First-principles data

Crystal	Symmetry	Case	experiment	Theory	Remark	Result
Y3NiAl3Ge2	P-62m, no. 189	(10-10) slab, 6.0 Å slab	-	hybrid DFT (HSE06)	doubtful: it includes the strain energy of another functional's geometry	surface energy 1.24 J/m²
Ta2Ru3IrAl2	P4mm, no. 99	-	-	BLYP	-	density of states within about 0.2 eV of the Fermi level 0.522 states/eV per atom
Zr3TiPt4Pd8	I4/mmm	-	-	MS-B86bl	doubtful: the average over energy may be far from the value at the Fermi level itself, and can even change the other way	density of states within about 0.4 eV of the Fermi level 0.438 states/eV per atom
Co4Ni5	I4/mmm, no. 139	(100) slab, 14.7 Å slab	-	r²SCAN+rVV10	-	work function 4.60 eV
PbSnSeTe	R-3m	Bi substituting for Te (next to 6 Pb), 1 in 8	-	DFT (PBEsol)	doubtful	substitution energy 1.24 eV
CuNiO2	C2/m, no. 12	(100) slab, 7.2 Å slab	-	DFT (PBEsol)	-	surface energy 0.78 J/m²
Mg3RhPd2Ga3	P-62m, no. 189	In_Mg center, 1 of 9 replaced	-	DFT (LDA)	doubtful: it includes the strain energy of another functional's geometry	substitution energy 0.47 eV
InAlSeS	Cm	-	-	SevenNet-0 (machine-learned potential)	-	highest zone-centre vibration of the computed cell 444.9 cm⁻¹
ordered Hf0.5Zr0.5NbSi	I4mm, no. 107	(100) slab, 7.6 Å slab	-	r²SCAN+SOC	-	work function 3.96 eV
Hg2GeTe4	I-4	Cd substituting for Hg (site 1 of 2), 1 in 10	undoped Hg2GeTe4 (I-4): band gap 0.4 eV (polycrystal, Goldsmid-Sharp estimate from the measured Seebeck maximum)	AK13	-	computed widest gap near the Fermi level 0.906 eV; computed gap between filled and empty levels 0.906 eV
CoAu2Cu3Sn6	P3m1	Cd substituting for Cu (next to 1 Co, 1 Cu and 6 Sn), 1 in 9	-	DFT (PBEsol)	-	density of states within about 0.4 eV of the Fermi level 0.440 states/eV per atom
Ru4RhNi	P3m1, no. 156	-	-	DFT (PBEsol)	without LO-TO splitting	top optical phonon 274 cm⁻¹
ordered Ta1.75Nb0.25C	Pm, no. 6	-	-	DFT (PBEsol)	-	bulk modulus 271 GPa
NbW7	R-3m, no. 166	V_Nb^{0} center, supercell of 32 atoms	-	r²SCAN+D3(BJ)+SOC	-	density of states within about 0.4 eV of the Fermi level 0.427 states/eV per atom
ordered MoS1.5Te0.5	Pmc21, no. 26	2D sheet, 2-layer stack	-	r²SCAN+rVV10	-	cleavage energy 0.43 J/m²
ScZrN2	R-3m, no. 166	(11-20) slab, 11.2 Å slab	-	DFT (LDA)	-	computed band gap 0.00 eV
Ru2Co2NiAl5	R-3m, no. 166	-	-	DFT (PBEsol)	-	bulk modulus 200 GPa
PtTeSe4	P-1, no. 2	2D sheet, 2-layer stack	-	HSE06+D3(BJ)	-	computed band gap 0.86 eV
HfFe4Ge6	I-42m, no. 121	-	-	OFR2	doubtful: it includes the strain energy of another functional's geometry	energy of formation -0.21 eV per atom
Y3Pt2Ga4	C2/m, no. 12	(001) slab, 15.4 Å slab	-	DFT (r2SCAN)	-	mean distance to the nearest neighbour 2.690 Å; distance between the film's outermost nuclei 13.99 Å; shortest distance between two atoms 2.516 Å
AgIn2	Fm-3m, no. 225	-	-	DFT (PBEsol)	doubtful	density of states within about 0.4 eV of the Fermi level 0.341 states/eV per atom
ordered ZnSnAs0.5Sb1.5	C2, no. 5	-	-	DFT (r2SCAN)	-	lattice constant a 13.86 Å; lattice constant b 6.214 Å; lattice constant c 6.205 Å
ilmenite-type zinc tin trioxide	-	Cd_Sn center, 1 of 8 replaced	-	DFT (PBEsol)	-	net spin moment of the cell 2 μB; largest spin moment on one atom 0.203 μB
CsFeMo2O8	P-3, no. 147	-	-	DFT (r2SCAN)	not the ground state	computed widest gap near the Fermi level 2.010 eV; computed gap between filled and empty levels 2.010 eV